Computed values

Crystal & Space group & Case & Functional & Remark & Result & expt. \\
\hline
monoclinic BaZn(SeO$_{3}$)$_{2}$ & #14 & - & r2SCAN, with faces that a learned potential relaxed and DFT didn't & - & E$_{f}$ (5 nm NP, from slabs relaxed by MLIP, not DFT) -1.531 eV/atom & - \\
monoclinic Hf$_{3}$SnO$_{8}$ & #3 & - & HSEsol & - & calculated minimum direct energy gap 5.71 eV; calculated electronic band gap E$_{g}$ with SOC included 5.59 eV; mass per unit volume 9.10 g/cm^3; energy relative to competing phases 44 meV atom⁻¹ & - \\
WZn3 & Pm-3m & (211) surface & r²SCAN & - & E$_{vac}$ − E$_{F}$ 4.41 eV & - \\
Ti2GeSi3 & Pmmn & dilute Hf solute & r²SCAN & - & enthalpy of dissolution per Hf atom -1.46 eV; E$_{sol}$(Hf) at the solubility limit 0.23 eV; Hf-induced volume change per dopant atom 5.6 Å3 & - \\
Ta3Te4S2 & C2/m & - & r²SCAN & - & volume 26.6 Å3/atom & - \\
BaMg6Zn4 & P-6m2 & (10-10) surface & r²SCAN & - & surface energy 0.74 J m-2 & - \\
monoclinic SrLaMnSbO$_{6}$ & #7 & - & r2SCAN+U & - & maximum local magnetic moment 4.21 μ_B; magnetisation μ$_{0M}$ 0.00 T; energy of the lowest non-ferromagnetic order relative to the ferromagnetic state -14 meV per magnetic atom & - \\
Cu2VO3(AsO4) & P-1 & (01-1) surface & r2SCAN+U+rVV10 & - & surface energy 0.68 J m-2 & - \\
cubic Lu$_{2}$MgSe$_{4}$ & #227 & - & r2SCAN+rVV10 & - & net spin moment 0.00 μ_B/atom & - \\
triclinic TlAg$_{23}$S$_{8}$F$_{8}$ & #1 & start: HSE06 & GW (G0W0@HSE06) & - & calculated energy band gap 1.70 eV & - \\
(10$\bar{1}$7) beta-molybdenum diboride surface & #166 & - & r2SCAN+rVV10 & - & surface energy 3.23 J m-2 & - \\
orthorhombic MgRuO$_{4}$ & #65 & - & r²SCAN & - & mass per unit volume 4.90 g/cm^3; energy relative to competing phases 95 meV atom⁻¹; cohesive energy (E$_{coh}$) 4.78 eV/atom & - \\
orthorhombic Nb$_{8}$Ga & #69 & point defect V$_{Nb}^{0}$, Nb-rich & r²SCAN & - & formation enthalpy 1.51 eV & - \\
triclinic Hf$_{3}$ZrO$_{8}$ & #2 & element: Hf & r2SCAN, with a core hole & - & average Hf 4f7/2 binding energy (core-hole method) 14.28 eV; range of Hf 4f7/2 core-level binding energies across sites 0.01 eV & - \\
tetragonal Sr$_{3}$MgSe$_{4}$ & #123 & - & G0W0 with spin-orbit coupling & - & calculated energy band gap 3.46 eV & - \\
tetragonal Mn$_{5}$In$_{2}$Si & #139 & - & r²SCAN & - & mass per unit volume 6.96 g/cm^3; energy relative to competing phases 79 meV atom⁻¹; cohesive energy (E$_{coh}$) 3.28 eV/atom; DOS at E$_{F}$ 0.39 per eV per atom & - \\
Sr4Pd3Ge & Amm2 & (001) surface, slab: large & the study of adsorption in BEEF-vdW (on RPBE's structures) & - & σ$_{BEEF}$-vdW(ΔE$_{ads}$(H)) 0.11 eV; Bayesian error estimate for the CO adsorption energy (BEEF-vdW) 0.10 eV; Bayesian error estimate (BEEF-vdW) for the difference in hydrogen and CO adsorption energies 0.14 eV & - \\
Hg8Te7S & F-43m & - & r2SCAN+rVV10 & - & calculated energy band gap 0.00 eV & - \\
tetragonal TiMnGa$_{2}$ & #139 & - & r²SCAN & - & shear modulus of elasticity 26 GPa; modulus of elasticity in tension 73 GPa & - \\
tetragonal LaCuSb$_{2}$ & #129 & - & HSE06 & - & calculated energy band gap 0.00 eV & band gap = 0 eV (a metal, no gap) \\
β-Si3N4 & P63/m & (12-30) surface & r²SCAN & - & surface energy 2.44 J m-2 & Si3N4 (phase not stated): mean surface energy = 1.8 J/m² (clean powder surface) \\
monoclinic Nb$_{11}$Ga$_{4}$ & #10 & - & r²SCAN & - & formation enthalpy -0.27 eV/atom & - \\
SrMg8Ga4 & I4/mmm & interstitial B & r²SCAN & - & interstitial boron binding energy -1.33 eV; volume occupied by a single inserted B atom 8.9 Å3; change in total magnetization of the cell upon insertion of one B atom 0.00 μ_B & - \\
monoclinic Ag$_{8}$PdIn$_{7}$Te$_{8}$Se$_{8}$ & #5 & - & r2SCAN+rVV10 & - & volume 29.6 Å3/atom & - \\
Ba24FeMo7O48 & P1 & - & r²SCAN & - & mass per unit volume 6.18 g/cm^3; energy relative to competing phases 4 meV atom⁻¹; cohesive energy (E$_{coh}$) 5.61 eV/atom & - \\
monoclinic Ga$_{7}$BN$_{8}$ & #8 & - & DD-r2SCANH with spin-orbit coupling & - & calculated energy band gap 3.87 eV & - \\
orthorhombic Si$_{2}$Se & #63 & - & HSE06+D3 & - & formation enthalpy -0.20 eV/atom & - \\
Mn12Ge5 & R32 & - & r²SCAN & the magnetic order is undecided & net spin moment 0.82 μ_B/atom & - \\
monoclinic Ca$_{8}$Y$_{7}$Bi$_{8}$AlSe$_{32}$ & #8 & - & HSEsol & - & net spin moment 0.00 μ_B/atom & - \\
monoclinic CaCd$_{2}$Te$_{3}$ & #9 & - & r2SCAN+rVV10 & - & shear modulus of elasticity 7 GPa; modulus of elasticity in tension 21 GPa & - \\
forsterite (magnesium orthosilicate) & #62 & no spin & r²SCAN & - & volume 10.3 Å3/atom & Mg2SiO4 (Pnma): volume = 10.33 Å³/atom (298 K, diffraction) \\
RhSb3 & Im-3 & - & r2SCAN+rVV10 & - & shear modulus of elasticity 61 GPa; modulus of elasticity in tension 152 GPa & - \\